DFT results

| compound | space group | case | theory | remark | volume [Å³ per atom] | observed |
|---|---|---|---|---|---|---|
| HgZnTe2 | P-4m2 | -2.25% uniaxial strain along [110] | PET-OMat-S+D3(BJ) (machine-learned potential) | - | 31.4 | - |
| Ba₂O₆SnTi | P4/mmm | +0.75% axial strain in the [100] direction | rigid-ion Morse (force field) | - | 13.5 | - |
| Al₂BaHfO₆ | P4/mmm | pressurized to 5 GPa | DFT (PBEsol) | - | 10.1 | - |
| FOSb | Pna2₁ | - | PBE+D3(BJ) | doubtful | 16.9 | FOSb (Pnma): volume 16.62 Å³/atom (diffraction) |
| Ba2BiPbO6 | C2/m | - | DFT (PBE) | - | 16.7 | - |
| MoS₄Ti | P6̄m2 | - | DFT-LDA | - | 17.2 | - |
| GaPb₃ | Fm3̄m | - | PET-OMat-S (machine-learned potential) | - | 29.6 | - |
| antifluorite Mg₂Si | - | - | DFT (PBEsol) | - | 21.1 | volume 21.22 Å³/atom (diffraction) |
| AgTe₂Tl | I4̄m2 | - | r2SCAN+rVV10 | - | 29.2 | volume 29.23 Å³/atom (diffraction) |
| strontiofluorite (F₂Sr) | - | pressurized to 8 GPa | DFT (PBE) | - | 15.2 | F2Sr (Fm-3m) at ambient pressure: volume 15.54 Å³/atom (diffraction) |
| Sr3HfNb2O9 | P4/mmm | - | r2SCAN meta-GGA | - | 13.4 | - |
| wurtzite InSb | - | - | revPBE | - | 37.8 | InSb (F-43m): volume 33.98 Å³/atom (diffraction) |
| O₂Zr | I4/m | - | DFT (PBEsol) | - | 14.2 | O2Zr (P21/c): volume 11.72 Å³/atom (diffraction) |
| CoPtRuSi₆ | Cmmm | - | DFT (PBE) | - | 14.7 | - |
| SeV | Cmcm | - | PET-OMat-S (machine-learned potential) | doubtful: it relaxed to a cell whose proportions differ from the given one's by over 8% | 17.9 | SeV (P63/mmc): volume 16.59 Å³/atom (diffraction) |
| rutile GeO₂ | - | +1% isotropic strain within the (001) plane | DFT (PBE) | - | 9.9 | unstrained GeO2 (P42/mnm): volume 9.21 Å³/atom (diffraction) |
| Ba₃O₉SnTi₂ | P4/mmm | +0.5% isotropic strain within the (100) plane | r2SCAN+D3(BJ)-ATM | - | 13.2 | - |
| LiMg₂Pt | P6₃/mmc | - | PET-OMAD-S (machine-learned potential) | - | 17.4 | - |
| CdSnMgO3 | Pmm2 | at 12 GPa | TPSS | - | 12.2 | - |
| Co₆FeNi₅ | P3m1 | - | DFT (PBE) | - | 10.9 | - |
| HfSe₂ | P2₁/c | - | DFT (PBEsol) | - | 22.3 | - |
| I₃NaPb | Pm3̄m | - | r2SCAN meta-GGA | - | 50.4 | - |
| zinc-blende GaP | - | +2% isotropic strain within the (110) plane | PET-OMAD-S (machine-learned potential) | - | 20.7 | unstrained GaP (F-43m): volume 20.24 Å³/atom (diffraction) |
| stishovite (O₂Si) | P4₂/mnm | -1.2% axial strain in the [110] direction | MACE-MPA-0 (machine-learned potential) | - | 8.0 | unstrained O2Si (P42/mnm): volume 7.77 Å³/atom (diffraction) |